Simulation summary

crystal  space group  system  measured  theory  remark  result
MgCdZnS3 (magnesium cadmium zinc sulfide)  Cm  -  -  HSE06 hybrid DFT  -  calculated width of the largest electronic gap close to EF 3.125 eV; calculated E_LUMO − E_HOMO 3.125 eV
KLaGeS4  P21  neutral vacant Ge site, 28-atom cell  undoped KLaGeS4 (monoclinic, P21): band gap 3.4 eV  HSE06 hybrid DFT  -  calculated width of the largest electronic gap close to EF 2.599 eV; calculated E_LUMO − E_HOMO 2.599 eV
fergusonite YNbO4  C2/c  -  band gap 4.1 eV (powder, absorption edge and luminescence excitation)  r2SCAN meta-GGA  -  calculated width of the largest electronic gap close to EF 4.099 eV; calculated E_LUMO − E_HOMO 4.099 eV
HfSn2GeO8  Immm  neutral Ge-on-Sn antisite, 24-atom cell  -  DFT-LDA  -  calculated width of the largest electronic gap close to EF 1.196 eV; calculated E_LUMO − E_HOMO 1.196 eV
In2ZrF6  C2/m  Cl substituting for F (site 1 of 2), 1 in 18  -  HISS  -  calculated width of the largest electronic gap close to EF 4.039 eV; calculated E_LUMO − E_HOMO 4.039 eV
CsK2ScP2O8  P-3m1  Sr at the K position, 1 in 4  -  DD-r2SCANH  -  calculated width of the largest electronic gap close to EF 5.925 eV; maximum site-projected spin moment 0.633 μB
RbZn4P3  R-3m  -  -  HSE06 hybrid DFT  -  calculated width of the largest electronic gap close to EF 1.175 eV; calculated E_LUMO − E_HOMO 1.175 eV
S  P32  Pt substitutional (site 1 of 2), 1 in 27  undoped S (native sulfur, Fddd): band gap 2.6 eV (approximate)  DD-r2SCANH  -  calculated width of the largest electronic gap close to EF 2.816 eV; calculated E_LUMO − E_HOMO 2.816 eV
Ca5MnSe6  C2/m  As substituting for Se (site 2 of 2), 1 in 18  -  HSE06 hybrid DFT  -  calculated width of the largest electronic gap close to EF 1.508 eV; calculated E_LUMO − E_HOMO 0.856 eV; net spin magnetization integrated over the cell 14 μB; maximum site-projected spin moment 4.561 μB
CsLi2Br3  P-4m2  I substituting for Br (4-fold site), 1 in 24  -  HSE06 hybrid DFT  -  calculated width of the largest electronic gap close to EF 5.546 eV; calculated E_LUMO − E_HOMO 5.546 eV
ScCrO3 (scandium chromium oxide)  Pnma  -  ordered moment 2.7 μB (for Cr, 1.5 K, neutron powder diffraction)  HSE06 hybrid DFT  not the ground state  calculated width of the largest electronic gap close to EF 4.170 eV; calculated E_LUMO − E_HOMO 4.170 eV; maximum site-projected spin moment 2.568 μB
elpasolite-type K2LiFeF6  Fm-3m  Cl substituting for F, 1 in 24  -  HSE06 hybrid DFT  -  calculated width of the largest electronic gap close to EF 4.554 eV; calculated E_LUMO − E_HOMO 4.554 eV; net spin magnetization integrated over the cell 20 μB; maximum site-projected spin moment 4.259 μB